alpha-quartz SiO$_2$ [No. 154], 4 GPa
functional: PBEsol
remark: without LO-TO splitting
highest optical phonon frequency at Γ: 1126 1/cm
expt.: SiO2 (P3221) at ambient pressure: highest zone-centre phonon 1157 cm⁻¹ (1.5 K, infrared reflectivity fit)

La6AsP3Se2 [C2], +2.4% biaxial strain in the (100) plane
functional: HSE06
density of states within about 0.4 eV of the Fermi energy: 0.284 states/eV per atom
strain energy per atom: 12.30 meV/atom
mean in-plane stress σ$_∥$ (positive = tensile): 2.863 GPa